Simulation summary

VTe (space group #63) (uniaxially strained by -1.2% along [100]) was studied in PBEsol (remark: doubtful: the result may have an error that comes from the set-up or the analysis), where its maximum spin magnetic moment on a single atom equals 1.922 Bohr magnetons. Within HSE06, CuV2O6 (space group P-1) (-1% uniaxial strain along [001]) is found to have a maximum spin magnetic moment on a single atom of 0.768 Bohr magnetons. Measurements on unstrained CuV2O6 (triclinic, P-1) find an ordered moment of 0.72 μB (for Cu, 0 K, powder neutron diffraction with NMR extrapolation). H$_4$MnNBr$_3$ (space group #173) (at the lattice parameters of H$_4$FeNBr$_3$) was studied in HSE06, where its maximum spin magnetic moment on a single atom equals 4.540 Bohr magnetons. LaCrH6 (space group R-3m) was studied in WC (remark: not the ground state), where its maximum spin magnetic moment on a single atom equals 2.506 Bohr magnetons. Sc$_5$Co$_4$In (space group #123) was studied in mBEEF, where its maximum spin magnetic moment on a single atom equals 1.159 Bohr magnetons. Within SOGGA, a sheet of NpTeO5 is found to have a maximum spin magnetic moment on a single atom of 1.111 Bohr magnetons. Mn$_2$P$_2$O$_7$ (space group #14) was studied in PBEsol+SOC, where its maximum spin magnetic moment on a single atom equals 4.518 Bohr magnetons and its maximum absolute m$_{orb}$ over all atomic sites equals 0.000 Bohr magnetons. LaCuSb2O7Cl (space group P4/mmm) (at 12 GPa) was studied in HSE06, where its maximum spin magnetic moment on a single atom equals 0.775 Bohr magnetons. CoSi$_4$O$_{10}$ (space group #130) was studied in LDA+U, where its maximum spin magnetic moment on a single atom equals 2.107 Bohr magnetons. Within mBJ, NaAgMnTe$_2$ (space group #8) (at 1.5 gigapascals) is found to have a maximum spin magnetic moment on a single atom of 4.151 Bohr magnetons. Within HSE06+D3(BJ), Cu$_3$BiO$_4$ (space group #194) is found to have a maximum spin magnetic moment on a single atom of 0.499 Bohr magnetons. HgMn$_2$GeO$_6$ (space group #146) was studied in r2SCAN, where its maximum spin magnetic moment on a single atom equals 4.459 Bohr magnetons. VSnPtS$_6$ (space group #156) was studied in TASK, where its maximum spin magnetic moment on a single atom equals 1.639 Bohr magnetons. Within LAK, MnNF (space group #31) (at 4 gigapascals) is found to have a maximum spin magnetic moment on a single atom of 2.594 Bohr magnetons. AmOCl (space group P4/nmm) (+1.5% uniaxial strain along [110]) was studied in r2SCAN, where its maximum spin magnetic moment on a single atom equals 6.010 Bohr magnetons. Within r2SCAN, Sr$_2$NiTeO$_6$ (space group #87) (remark: not the ground state) is found to have a maximum spin magnetic moment on a single atom of 1.696 Bohr magnetons. Within r2SCAN+SOC, Tl$_3$ErV$_2$O$_8$ (space group #164) is found to have a maximum spin magnetic moment on a single atom of 2.862 Bohr magnetons and a maximum absolute m$_{orb}$ over all atomic sites of 0.961 Bohr magnetons. Within HSE06, V$_2$CrS$_4$Se$_2$ (space group #156) (remark: doubtful: the run may have ended in a false, metastable or unconverged electronic or spin state) is found to have a maximum spin magnetic moment on a single atom of 1.105 Bohr magnetons. NiCo$_2$HfO$_6$ (space group #146) (biaxially strained by +2.4% in the (0001) plane) was studied in TASK, where its maximum spin magnetic moment on a single atom equals 3.066 Bohr magnetons. Mg7NiO8 (space group P4/mmm) was studied in OFR2, where its maximum spin magnetic moment on a single atom equals 1.617 Bohr magnetons. Ce$_2$Li$_2$O$_2$TeS (space group #74) was studied in HSEsol, where its maximum spin magnetic moment on a single atom equals 0.964 Bohr magnetons. Within r2SCAN, Mn$_2$Ag$_2$AsS$_6$ (space group #12) (AFM, alternating (001) planes) is found to have a maximum spin magnetic moment on a single atom of 3.285 Bohr magnetons. SrRuFeO$_6$ (space group #163) (biaxially strained by -1.5% in the (0001) plane) was studied in HSE06, where its maximum spin magnetic moment on a single atom equals 2.684 Bohr magnetons and its ⟨σ$_∥$⟩ (tension positive) equals -4.115 GPa. Mn$_2$Se$_3$ (space group #11) was studied in HSE06, where its maximum spin magnetic moment on a single atom equals 4.286 Bohr magnetons. CsAuMnTe$_2$ (space group #67) (moments aligned in the same direction) was studied in LDA+U, where its maximum spin magnetic moment on a single atom equals 4.517 Bohr magnetons. Within TPSS, BaLaFeTaO$_6$ (space group #8) is found to have a maximum spin magnetic moment on a single atom of 0.068 Bohr magnetons. Within HSE06, BaFeSeO6 (space group C2) (spins up-down-up-down) is found to have a maximum spin magnetic moment on a single atom of 1.897 Bohr magnetons and a ΔE vs. the FM-start solution of 5.068 meV per Fe atom. CsTlMnCl4Br2 (space group I-4m2) was studied in PBEsol+U, where its maximum spin magnetic moment on a single atom equals 3.569 Bohr magnetons. Within vdW-DF-C09, Co$_2$CrGaO$_6$ (space group #146) (biaxially strained by +0.8% in the (0001) plane) is found to have a maximum spin magnetic moment on a single atom of 2.457 Bohr magnetons. Within HSE06, Ca$_2$RuO$_4$ (space group #64) (at 8 gigapascals) is found to have a maximum spin magnetic moment on a single atom of 1.504 Bohr magnetons. In the lab, Ca2RuO4 (S-Pbca (insulating)) at ambient pressure shows an ordered moment of 1.3 μB (for Ru, neutron powder diffraction). Within HSE06, MnTiVSe$_4$ (space group #8) (↑↓↑↓ spin order) is found to have a maximum spin magnetic moment on a single atom of 4.237 Bohr magnetons. Within HSEsol, SmSF (space group #129) is found to have a maximum spin magnetic moment on a single atom of 4.938 Bohr magnetons.